SrPd2SnAs in P4/nmm, neutral Sn vacancy, 30-atom cell by v2-sregTM → DOS within ~0.4 eV of E_F 0.451 states/eV per atom
MgNiP2O7 in C2, As substituting for O (site 1 of 4), 1 in 21 by DFT-PBEsol (remark: doubtful) → calculated largest gap near E_F 1.633 eV
GaCu2BSeS3 in #9 by GW (G0W0 from HSE06) → calculated band gap 0.8 eV
scheelite-type calcium molybdenum oxide in #88 by DFT-HSE06 → calculated band gap 4.8 eV; vs experiment: band gap 3.87 eV (powder, optical band gap)